Crystal; Symmetry; System; Functional; Remark; Calculated bandgap energy [eV]; measured
ScInN2; P4/mmm; +1.5% uniaxial strain along [001]; DFT-HSE06; -; 1.6; -
Te; Pm-3m; -1% uniaxial strain along [110]; DFT (LDA); -; 0.0; unstrained Te (P3121): band gap 0.33 eV (298 K)
orthorhombic Sn2CoAg5; Pmm2, #25; -; DFT (LDA); -; 0.0; -
germanium monoselenide; -; sheet; MS2; -; 1.0; -
In2ClI; Amm2; -; GW (G0W0 from PBE); -; 1.7; -
Zr2HfS6; -; sheet, uniaxially strained in-plane by +1.5%, normal to a shortest lattice vector; DFT-PBE; -; 1.0; -
Ga2AlN3; P63mc; +3.38% shear strain between [0001] and [11-20]; PBE0@PBE; -; 4.4; Ga2AlN3 (alloy, P63mc): band gap 4.09 eV (film, photoluminescence peak)
hexagonal silicon dioxide; P6_422, #181; -; PBE0@PBE; -; 8.3; SiO2 (quartz, P3121): band gap 9.0 eV (approximate)
orthorhombic SbBN2; Pmmn, #59; lattice parameters set to AlBN2 values; rev-vdW-DF2; -; 0.0; -
hexagonal InB5P6; P-62m, #189; at 2 gigapascals; GFN1-xTB (tight binding); -; 0.2; -
NbCrSe2; P-6m2; -; DFT-PBEsol; not the ground state; 0.0; -
tetragonal TiLaO2Se; P4/mmm, #123; -; SCAN; -; 0.0; -
trigonal CoNiMo2; P3m1, #156; lattice parameters set to Mo2RuCo values; DFT (LDA); -; 0.0; -
Al3GaN4; Pm-3m; at 12 GPa; HSE06@PBE; -; 3.6; Al3GaN4 (alloy, P63mc): band gap 5.2 eV (film, doped, 295 K, photoluminescence)
GeSi3; P3m1; -1.2% biaxial strain in the (0001) plane; PBE0@PBE; -; 1.4; -
hexagonal SnCdTeSe; P-6m2, #187; lattice parameters set to CdGeTeSe values; rev-vdW-DF2; -; 0.0; -
Sb4SeTe5; -; sheet, +1% biaxial strain in its plane; PBE0@PBE; -; 1.4; -
tetragonal lead zirconate titanate 50/50; P4/mmm, #123; at 6 gigapascals; DFT-PBEsol; -; 1.6; -
orthorhombic AlInPAs; Pmm2, #25; -; LAK; -; 1.5; -
tetragonal Ga2IrMn; P4/mmm, #123; under uniaxial strain of -0.5% in the [100] direction; DFT-PBEsol; -; 0.0; -
olivine-type CdLiPO4; -; under uniaxial strain of -0.75% in the [100] direction; DFT-PBE; -; 3.4; -
orthorhombic RhSBr; Pmmn, #59; -; vdW-DF-C09; -; 0.0; -
TaW3; Ama2; +1.5% uniaxial strain along [001]; DFT-PBE; -; 0.0; -
NaCl-type protactinium carbide; -; -; DFT (LDA); -; 0.0; -
orthorhombic PbHfSr2O6; Amm2, #38; lattice parameters set to Sr2HfTiO6 values; DFT (LDA); -; 1.8; -
Sr2CaMoO6; Fm-3m; at 4 GPa; DFT-HSE06; -; 3.5; Sr2CaMoO6 (P21/c) at ambient pressure: band gap 2.7 eV (powder, diffuse reflectance)
rhombohedral BiCuS3; R3c, #161; at 6 gigapascals; DFT-PBEsol; -; 0.0; -
tetragonal aluminium thiophosphate; P-42c, #112; under biaxial strain of +3% in the (001) plane; PBE+D3(BJ); -; 2.4; -
t-hafnium dioxide; -; -; PBE0@PBE; -; 7.2; HfO2 (phase not stated): band gap 5.5 eV (bulk)
trigonal SnTiS2Se2; P3m1, #156; -; rev-vdW-DF2; doubtful: the gap is so narrow that the bands may be crossed or inverted; 0.0; -
YScIn2N4; Cm; -; DFT-r2SCAN; -; 1.6; -
orthorhombic SiGe; Pmma, #51; ε = -2.4% along [001], all other strain components zero; DFT (LDA); -; 0.3; Si0.5Ge0.5 (alloy, amorphous): optical gap 1.45 eV (film, hydrogenated a-Si,Ge:H, about 50 at.% Ge, glow discharge, Tauc plot)